Computed values

[r²SCAN] cubic Mn₃GaN [#221]: average volume per atom = 12.7 Å³/atom; vs lab value: volume 11.85 Å³/atom (diffraction)
[vdW-DF-cx] Sr3Cu2O4Br2 [I4/mmm]: average volume per atom = 17.0 Å³/atom
[r²SCAN] orthorhombic NaNb₂O₄Br₃ [#35]: average volume per atom = 22.1 Å³/atom
[PBEsol] Ni3Cd2S2 [R-3m]: average volume per atom = 15.6 Å³/atom
[r2SCAN+D3] orthorhombic LuHSe₂ [#36]: average volume per atom = 24.6 Å³/atom
[r²SCAN] orthorhombic TbNi₂CuSi₆ [#63]: average volume per atom = 14.5 Å³/atom
[r2SCAN+rVV10] cubic LiYPdSn [#216]: average volume per atom = 18.7 Å³/atom
[r²SCAN] rhombohedral Li₁₁N₂S₂ [#166]: average volume per atom = 13.7 Å³/atom
[r2SCAN+rVV10] hexagonal Ba₄CdPb₆ [#187]: average volume per atom = 38.0 Å³/atom
[r2SCAN+rVV10] Ag2SeI6 [C2/m]: average volume per atom = 36.0 Å³/atom
[r²SCAN] tetragonal SmOF: average volume per atom = 14.4 Å³/atom
[r²SCAN] Ca4CdO5 [I4/m]: average volume per atom = 13.6 Å³/atom
[r²SCAN] tetragonal LiMgSn₄ [#123]: average volume per atom = 23.9 Å³/atom
[r²SCAN] trigonal Nb₆CO₂ [#162]: average volume per atom = 13.8 Å³/atom
[r²SCAN] CsAc2CuSeS3 [Cmcm]: average volume per atom = 30.5 Å³/atom
[r2SCAN+D4] monoclinic ZrNI [#15]: average volume per atom = 25.2 Å³/atom
[HSE06] cubic Cs₂TlSbI₆ [#225]: average volume per atom = 51.2 Å³/atom
[r2SCAN+rVV10] monoclinic ZrV₂O₆F₂ [#12]: average volume per atom = 14.2 Å³/atom
[PBEsol] tetragonal ScFeC₂ [#129]: average volume per atom = 9.9 Å³/atom
[r2SCAN+rVV10] vacancy-ordered double perovskite Cs2PtCl6 [Fm-3m]: average volume per atom = 28.9 Å³/atom; vs lab value: volume 29.41 Å³/atom (diffraction)
[r²SCAN] tetragonal GdY(PO₄)₂ [#119]: average volume per atom = 12.2 Å³/atom
[r²SCAN] tetragonal BaAc₂PtO₅ [#127]: average volume per atom = 16.9 Å³/atom
[r2SCAN+rVV10] orthorhombic RbNbSe₂S [#36]: average volume per atom = 27.5 Å³/atom
[HSE06] triclinic KH₂ClF₆ [#2]: average volume per atom = 15.5 Å³/atom
[r²SCAN] tetragonal TlFeSe₂ [#122]: average volume per atom = 28.3 Å³/atom; vs lab value: TlFeSe2 (C2/m): volume 25.75 Å³/atom (diffraction)
[r²SCAN] hexagonal RbPb(CO₃)F [#187]: average volume per atom = 17.2 Å³/atom
[r²SCAN] hexagonal Li₂Se₂ [#194]: average volume per atom = 19.5 Å³/atom
[r²SCAN] BeZrO3 [R-3c]: average volume per atom = 10.7 Å³/atom
[r2SCAN+rVV10] RbP [P212121]: average volume per atom = 30.3 Å³/atom
[r2SCAN+rVV10] CsNaF2 [Fm-3m]: average volume per atom = 18.3 Å³/atom
[r2SCAN+rVV10] tetragonal CaCuSbH [#129]: average volume per atom = 18.0 Å³/atom
[r²SCAN] Rb2LiNbO4 [Cmc21]: average volume per atom = 18.4 Å³/atom